DFT results

GW (G₀W₀@PBE) run on 2H-SiC (P63mc), +2% biaxial strain in the (0001) plane finished: calculated band gap = 3.24 eV; vs experiment: unstrained SiC (2H, P63mc): band gap 3.2 eV
GW (G₀W₀@PBE) run on cubic boron arsenide (F-43m, #216), +2.4% biaxial strain in the (001) plane finished: calculated band gap = 1.27 eV; vs experiment: unstrained BAs (zincblende, F-43m): band gap 1.82 eV
GW (G₀W₀@PBE) run on PtHfSi (F-43m, #216), +2.4% biaxial strain in the (001) plane finished: calculated band gap = 1.39 eV
GW (G₀W₀@PBE) run on GeSiC₂ (P-4m2, #115) finished: calculated band gap = 2.21 eV
mBJ run on alpha-beryllium sulfate finished: calculated band gap = 10.24 eV
r²SCAN run on CrB-type niobium monoboride (Cmcm, #63), +1% uniaxial strain along [010] finished: calculated band gap = 0.00 eV; vs experiment: unstrained NbB (Cmcm): band gap 0 eV (a metal, no gap)
HSE06@PBE run on Al2BAs3 (I-4m2) finished: calculated band gap = 1.48 eV
DFT-LDA run on PbPd₂La (P4/mmm, #123) finished: calculated band gap = 0.00 eV
GGA-PBE run on rock-salt CaS (Fm-3m), +1.6% biaxial strain in the (111) plane finished: calculated band gap = 2.24 eV; vs experiment: unstrained CaS (Fm-3m): band gap 4.4 eV
HSE run on SnKAs (P6₃mc, #186) finished: calculated band gap = 0.93 eV; vs experiment: optical gap 0.65 eV (from a Tauc plot for an indirect gap, at an unstated temperature, by diffuse reflectance)
GGA-PBEsol run on LiBO2 (I-42d), -0.75% biaxial strain in the (001) plane finished: calculated band gap = 7.14 eV; vs experiment: unstrained LiBO2 (P21/c): optical gap 7.56 eV (vacuum-UV transmission cutoff)
GGA-PBEsol run on AlMg (Fd-3m, #227) finished: calculated band gap = 0.00 eV; vs experiment: AlMg (phase not stated): band gap 0 eV (metallic, no gap)
GW (G₀W₀@PBEsol) run on lithium zirconium nitride (Li₂ZrN₂) (P-3m1, #164), -0.8% biaxial strain in the (0001) plane finished: calculated band gap = 2.57 eV
HSE06@PBE run on rocksalt sodium iodide, at 2 GPa finished: calculated band gap = 4.97 eV; vs experiment: NaI (Fm-3m) at ambient pressure: optical gap 5.6 eV (lowest absorption peak)
r²SCAN run on WMgBa₂S₆ (Fm-3m, #225) (remark: doubtful: the gap is so narrow that the bands may be crossed or inverted) finished: calculated band gap = 0.06 eV
GW (G₀W₀@PBE) run on Li2SiN2 (I4/mmm), on the lattice of Li2CN2 finished: calculated band gap = 1.73 eV
LDA (VWN) run on Zr3Al (Pm-3m) finished: calculated band gap = 0.00 eV; vs experiment: band gap 0 eV (a metal, no gap)
r²SCAN run on AgZnN (F-43m) finished: calculated band gap = 0.00 eV
PBE0 run on wurtzite GaN (P63mc) finished: calculated band gap = 3.93 eV; vs experiment: band gap 3.5 eV (2H, 2 K, gap at Gamma)
HSE06@PBE run on cadmium chloride (CdCl₂) (R-3m, #166), at 1.5 GPa finished: calculated band gap = 4.69 eV; vs experiment: CdCl2 (R-3m) at ambient pressure: band gap 6.4 eV (single crystal, near-normal-incidence reflectance)
r²SCANh run on wurtzite indium nitride, -3% biaxial strain in the (0001) plane finished: calculated band gap = 0.65 eV; vs experiment: unstrained InN (P63mc): band gap 0.7 eV (approximate)
GW (G₀W₀@PBEsol) run on rutile germanium dioxide (P4₂/mnm, #136), +1.5% biaxial strain in the (001) plane, other dimensions held finished: calculated band gap = 3.25 eV; vs experiment: unstrained GeO2 (rutile, P42/mnm): optical gap 5.35 eV (direct-allowed transition)
GW (G₀W₀@LDA) run on ZB indium phosphide finished: calculated band gap = 1.24 eV; vs experiment: band gap 1.34 eV (298 K)
HSE06@PBE run on cristobalite-type BPO4 (I-4), +0.5% biaxial strain in the (110) plane finished: calculated band gap = 9.52 eV
TPSS run on zincblende boron phosphide (F-43m, #216), at 4 GPa finished: calculated band gap = 1.34 eV; vs experiment: BP (zinc blende, F-43m) at ambient pressure: band gap 2.02 eV (single crystal, 298 K, indirect, photo-emf at Au contact)
SCAN run on antifluorite magnesium stannide (Fm-3m, #225) finished: calculated band gap = 0.00 eV; vs experiment: band gap 0.21 eV (antifluorite, 298 K)
GGA-PBEsol run on rocksalt barium selenide (Fm-3m, #225), at 1 GPa finished: calculated band gap = 1.74 eV; vs experiment: BaSe (NaCl type, Fm-3m) at ambient pressure: band gap 3.42 eV (single crystal, 2 K, indirect, X conduction band to Γ valence band)
GGA-PBEsol run on wurtzite zinc sulfide (P6₃mc, #186), +1.5% biaxial strain in the (0001) plane, other dimensions held finished: calculated band gap = 2.06 eV; vs experiment: unstrained ZnS (2H, P63mc): band gap 3.91 eV (2 K, gap at Gamma)
revPBE run on B2 ScPt (Pm-3m) finished: calculated band gap = 0.00 eV; vs experiment: band gap 0 eV (CsCl type, a metal, no gap)
B3PW91 run on Al₃P₂As (I-4m2, #119) finished: calculated band gap = 2.68 eV
GGA-PBE run on TiSiC2 (P-4m2), -1.6% biaxial strain in the (110) plane finished: calculated band gap = 0.53 eV
GGA-PBEsol run on AlLiSi (P4/nmm, #129) finished: calculated band gap = 0.00 eV